Crystal & Space group & System & Functional & Remark & Result & observed \\
\hline
monoclinic Ca$_2$O$_3$S$_3$ & C2 & - & BEEF-vdW & - & formation enthalpy -1.5 eV per atom & - \\
trigonal AlGaSSe & P3m1 & - & HSE06+D3(BJ) & - & volume per atom 22 Å³ per atom & - \\
Al2TaC3 & P-3m1 & +1% biaxial strain in the (10-10) plane & HSE06 & - & volume per atom 10 Å³ per atom & - \\
MoCo3 & I4/mmm & on the lattice of MoPt3 & LDA & - & electronic DOS in a window of about ±0.2 eV centered on the Fermi energy 1.502 states/eV per atom; mean magnitude of the group velocity on the Fermi surface 2.089 10⁵ m/s; spin polarization P close to the Fermi level -43.05 %; highest spin magnetic moment among all atomic sites 1.253 Bohr magnetons & - \\
TiO & P-62m & -0.8% biaxial strain in the (10-10) plane & AM05+U & - & calculated band gap 0.0 eV & - \\
orthorhombic Ba$_2$CuPd & Amm2 & - & PBEsol & - & softest optical mode frequency at q = 0 (negative if unstable) 69.04 cm⁻¹; e-ph coupling constant 0.341; electron mean free path at 300 K 6.350 nm & - \\
YLuAl2 & P4/mmm & - & r²SCAN-L & - & electronic DOS in a window of about ±0.4 eV centered on the Fermi energy 0.422 states/eV per atom; enthalpy of mixing ΔH$_{mix}$ from the Pm$\bar{3}$m end members YAl and LuAl 6.002 meV/atom & - \\
rhombohedral C$_2$TaZr & R$\bar{3}$m & - & r²SCAN+SOC & - & electronic DOS in a window of about ±0.2 eV centered on the Fermi energy 0.272 states/eV per atom; mean magnitude of the group velocity on the Fermi surface 7.610 10⁵ m/s & - \\
tetragonal AlGaNa$_2$S$_4$ & I$\bar{4}$ & - & DD-RSH-CAM & - & calculated minimum direct energy gap 5.225 eV & - \\
monoclinic BaGa$_2$O$_4$ & P2$_1$ & - & HSE06 & - & isotropic aggregate V$_S$ 2.674 km s⁻¹; elastic-constant Debye temperature T$_D$ 353.8 K & - \\
hexagonal Al$_6$TiZr & P$\bar{6}$m2 & - & optB86b-vdW & - & formation enthalpy -0.4 eV per atom & - \\
orthorhombic C$_2$HfN$_2$Ti$_3$ & Cmmm & fixed Ti$_3$NbC$_2$N$_2$ cell & HSE06 & - & calculated band gap 0.0 eV & - \\
HgPtCl6 & C2/m & - & TASK & doubtful & m$_e$* 2.54 m_0 & - \\
rhombohedral BaO$_6$Pb$_2$Ru & R$\bar{3}$ & - & r2SCAN & - & magnetization M 0.2 μB/atom & - \\
W5Cr & P4/mmm & - & r²SCAN+rVV10 & - & electronic DOS in a window of about ±0.2 eV centered on the Fermi energy 0.467 states/eV per atom & - \\
orthorhombic Pd$_2$Pt & Cmcm & uniaxial strain ∥ [001]: -3% & EAM (force field) & - & energy relative to the unstrained structure 4.764 meV/atom; uniaxial stress (tension positive) -3.305 GPa & - \\
orthorhombic Au$_2$S$_4$SiZn & Pmn2$_1$ & -3.6% (001) biaxial strain & HSE06 & - & volume per atom 21 Å³ per atom & - \\
Tl2HfBr6 & C2/m & - & HSE06 & doubtful: it includes the strain energy of another functional's geometry & formation enthalpy -1.4 eV per atom & - \\
cubic La$_4$OSe$_3$ & Pm$\bar{3}$m & - & PBEsol & doubtful: the cell and its end members may not have kept one structure & enthalpy of mixing ΔH$_{mix}$ from the Fm$\bar{3}$m end members LaSe and LaO 245.5 meV/atom & - \\
Na2LaBiSe4 & P2/m & - & HSE06 & - & average La-site bond length (6 nearest neighbors) 3.003 Å & - \\
2H-BaNiO3 & #194 & -3% uniaxial deformation along [0001], cell otherwise fixed & PBEsol & - & softest optical mode frequency at q = 0 (negative if unstable) 49.57 cm⁻¹ & - \\
monoclinic O$_2$S$_3$Sb$_2$Sr$_2$ & C2/m & -1.2% (001) biaxial strain & BEEF-vdW & - & energy relative to the unstrained structure 2.297 meV/atom; mean in-plane stress σ$_∥$ (positive = tensile) -1.284 GPa & - \\
tetragonal IrTa$_7$ & I4/mmm & - & HSE03 & - & bulk elastic modulus 228 GPa & - \\
Ag3Cu & I4/mmm & - & PET-OMat-S (machine-learned potential) & - & elastic constant C$_{44}$ 35.85 GPa; Poisson's ratio from the Hill-averaged bulk and shear moduli 0.410 & - \\
rhombohedral AlBa$_2$Si & R3m & fixed Ba$_2$GaAl cell & HISS & - & calculated band gap 0.0 eV & - \\
RhO2F6 & P-1 & at 2 GPa & HISS & - & magnetization M 0.1 μB/atom & - \\
monoclinic MgNb$_2$O$_6$ & C2/m & - & SevenNet-0 (machine-learned potential) & - & softest optical mode frequency at q = 0 (negative if unstable) -68.20 cm⁻¹ & - \\
rhombohedral In$_2$S$_4$Zn & - & - & PET-OMAD-S+D3(BJ) (machine-learned potential) & - & volume per atom 22 Å³ per atom & volume 22.65 Å³/atom (diffraction) \\
Mg2SbN & R-3m & on the lattice of Mg2BiN & PET-OMat-S (machine-learned potential) & without LO-TO splitting & top zone-centre optical mode 420 cm⁻¹ & - \\
zinc-blende OZn & - & uniaxial strain ∥ [110]: -2.4% & r²SCAN+rVV10 & - & energy relative to the unstrained structure 2.331 meV/atom; uniaxial stress (tension positive) -2.633 GPa & - \\
tetragonal S$_4$SnZn$_3$ & P4/mmm & - & PET-OMAD-S (machine-learned potential) & - & softest optical mode frequency at q = 0 (negative if unstable) -79.88 cm⁻¹ & - \\
tetragonal AgCsO$_2$Rb$_4$Te & P4/mmm & - & PBEsol & - & bulk elastic modulus 22 GPa & - \\